Q: What does DFT-r2SCAN give for MnPPd5 [#123]?
A: The calculated bandgap is 0.00 eV.

Task: estimate the r2SCAN+rVV10 result for Sb4Y2Zn [#115].
Answer: calculated bandgap 0.00 eV

Q: What does DFT-HSE06 give for Al2Br8Mg [#15]?
A: The calculated bandgap is 5.21 eV.

Task: estimate the DFT-HSE06 result for Na2Co(SeO4)2 [P-1].
Answer: calculated bandgap 4.48 eV

Q: What does DFT-HSE06 give for KNb13O33 [#12]?
A: The calculated bandgap is 3.22 eV.

Task: estimate the DFT-HSE06 result for BaMg2O8V2 [#148].
Answer: calculated bandgap 5.33 eV

Task: estimate the DFT-HSE06 result for GdMnGe2O7 [Cmme].
Answer: calculated bandgap 3.60 eV

Q: What does r2SCAN+U give for LiAgPuCl6 [P-31c]?
A: The calculated bandgap is 1.00 eV.

Task: estimate the DFT-r2SCAN result for LiO8RhS2 [#12].
Answer: calculated bandgap 1.78 eV

Task: estimate the DFT-r2SCAN result for SrCa4Au5 [P4/mmm].
Answer: calculated bandgap 0.00 eV

Task: estimate the DFT-HSE06 result for C9H19O4PSi [#4].
Answer: calculated bandgap 6.13 eV

Q: What does DFT-HSE06 give for Co2Ge2Sr [#139]?
A: The calculated bandgap is 0.00 eV.

Task: estimate the r2SCAN+rVV10 result for In2USnTe4 [P2/m].
Answer: calculated bandgap 0.00 eV

Task: estimate the DFT-HSE06 result for Li2NbO3 [#12].
Answer: calculated bandgap 1.64 eV

Q: What does DFT-HSE06 give for C10H12Se4 [#14]?
A: The calculated bandgap is 3.92 eV.

Q: What does DFT-r2SCAN give for Ir3Si4 [#62]?
A: The calculated bandgap is 0.00 eV.

Q: What does DFT-r2SCAN give for PbHfO3 (lead hafnium oxide) [#55]?
A: The calculated bandgap is 3.24 eV.
In the lab, it shows a band gap of 3.4 eV (perovskite, optical measurement).

Task: estimate the DFT-HSE06 result for K2SrNb6Cl18 [R-3].
Answer: calculated bandgap 1.56 eV

Q: What does DFT-HSE06 give for In2MgSn [#123]?
A: The calculated bandgap is 0.00 eV.

Task: estimate the DFT-HSE06 result for Ba2O6TcZr [#225].
Answer: calculated bandgap 2.16 eV

Task: estimate the DFT-r2SCAN result for Rh2Ru [#139].
Answer: calculated bandgap 0.00 eV

Task: estimate the DFT-HSE06 result for AuHf4N3 [#194].
Answer: calculated bandgap 0.00 eV

Task: estimate the DFT-r2SCAN result for Fe3SiZr2 [#194].
Answer: calculated bandgap 0.00 eV

Task: estimate the r2SCAN+rVV10 result for C20H18N8NiS4 [#2].
Answer: calculated bandgap 1.19 eV

Task: estimate the r2SCAN+rVV10 result for Rb2NaScCl6 [Fm-3m].
Answer: calculated bandgap 4.39 eV

Q: What does DFT-HSE06 give for FRbSe2Th [#11]?
A: The calculated bandgap is 3.39 eV.

Q: What does DFT-HSE06 give for Li2O4ScTi [#44]?
A: The calculated bandgap is 1.84 eV.

Q: What does DFT-HSE06 give for Na3RhCl6 [P-31c]?
A: The calculated bandgap is 3.62 eV.

Task: estimate the DFT-r2SCAN result for FePt2Zn [#139].
Answer: calculated bandgap 0.00 eV

Task: estimate the r2SCAN+rVV10 result for IrSCl [P3m1].
Answer: calculated bandgap 1.76 eV

Q: What does DFT-HSE06 give for α-hexacelsian (barium aluminum silicate)?
A: The calculated bandgap is 6.71 eV.

Task: estimate the DFT-HSE06 result for IrMgO6Ru [#163].
Answer: calculated bandgap 0.00 eV